DFT results

Ta (Im-3m), neutral O interstitial, 32-atom cell, from the pure elements / DFT (r2SCAN) / formation energy E_f: -4.10 eV
GeSe (germanium(II) selenide) (#62), neutral missing Ge atom (v_Ge), 32-atom simulation cell, +2% equibiaxial strain parallel to (100) / SCAN / theoretical widest DOS gap near the Fermi level EF: 1.246 eV / theoretical HOMO-LUMO energy gap ΔEHL: 0.000 eV; vs expt.: undoped GeSe (Pnma): band gap = 1.2 eV (optical)
W2MoS3Se3 (Cm), sheet, 1 layer / DFT (PBE) / theoretical Eg: 1.69 eV
In3GaSe4 (#156), Sn substitutional on Ga (Sn_Ga), 1 out of 4 / PBEsol+D3(BJ)+U (remark: doubtful: the moment doesn't fit the electron count, so bands are partly filled on this k-mesh) / total magnetization of the cell: 0.555 μB / maximum local spin moment: 0.098 μB
chalcopyrite CdGeP2 (I-42d), (110) surface, 4.0 Å film / DFT (r2SCAN) / conduction band minimum below the vacuum level: 4.39 eV; vs expt.: CdGeP2 (chalcopyrite, I-42d): electron affinity = 3.98 eV
Ga4Al2As5N (#6), neutral missing Al atom (v_Al) (next to 1 N), 24-atom simulation cell / DFT (r2SCAN) / max. displacement of host atoms: 0.733 angstrom
As2Sb2S3Te3(010) surface (#12), 8.0 Å slab / MACE-MPA-0 (machine-learned potential) / specific surface energy: 0.10 J m⁻²
Ta5NbC6 (C2/m), (010) surface, 9.5 Å film / DFT (PBE) / specific surface energy: 3.25 J m⁻²
In2TeS(100) surface (#31), 4.2 Å slab / rev-vdW-DF2 / ionization potential: 5.46 eV
FeCoB2 (#31) / DFT (PBEsol) / lattice parameter a: 2.983 angstrom / unit-cell parameter b: 5.218 angstrom / length of lattice vector c: 3.920 angstrom
SnGeSi2O8 (#5) / DFT (r2SCAN) / hole effective mass mh* harmonically averaged over directions: 3.433 mₑ / ΔH_mix relative to GeSiO4 (C2221) and SnSiO4 (C2221): 0.705 meV/atom
PtCuO2(110) surface (#53), 8.2 Å slab / DFT (r2SCAN) / DOS near EF (about ±0.2 eV): 0.594 states/eV per atom
ε-hafnium(II) hydride (#139), neutral native H interstitial (H_i), 48-atom supercell, H-rich conditions / rSCAN (remark: doubtful: it includes the strain energy of another functional's geometry) / formation energy E_f: 0.61 eV
La4Ti3O12 (#148), neutral missing La atom (v_La) (6-fold site), vs. pure elements, 38 atoms/cell / SevenNet-0+D3(BJ) (machine-learned potential) / formation energy E_f: 12.82 eV
SiGe(100) surface (#119), 3.9 Å thick hydrogen-passivated film / DFT (PBE) / conduction band minimum below the vacuum level: 2.91 eV
LiBeP(100) surface (#129), 5.4 Å slab / HSE06@PBE / conduction band minimum below the vacuum level: 3.41 eV
KInS2(11-20) surface (#166), 3.9 Å slab / DFT (PBEsol) / ionization potential: 5.37 eV
W2GeSi3, (010) film, about 12 Å thick ({110} on the underlying tetragonal axes), with Hf for the outermost Ge / DFT (PBE) / average nearest-neighbour interatomic distance: 2.569 angstrom / thickness d from the bottommost to the topmost atom: 10.21 angstrom / substituent–host NN distance in the slab: 2.651 angstrom
Mg4I5Br3 (#8), free-standing 2D crystal, 1-layer-thick film / DFT (LDA) / conduction band minimum below the vacuum level: 2.92 eV
Cr2I5Br, free-standing 2D crystal / DFT (r2SCAN) / maximum local spin moment: 2.894 μB
Sn2S3Te (#166), P substitutional on Te (P_Te), 1 out of 4 / PBE+D3 / ΔE_sub: 1.37 eV
Ti3Pb(0001) surface (#194), 4.7 Å slab / SevenNet-0 (machine-learned potential) / specific surface energy: 1.10 J m⁻²
Fe2PtNi (#47) / EAM (force field) / lowest q = 0 optical phonon frequency ν_opt (minus sign if imaginary): 92.70 1/cm
LiZrTa(10-10) surface (#194), 8.2 Å slab / PET-OMat-S (machine-learned potential) / specific surface energy: 1.38 J m⁻²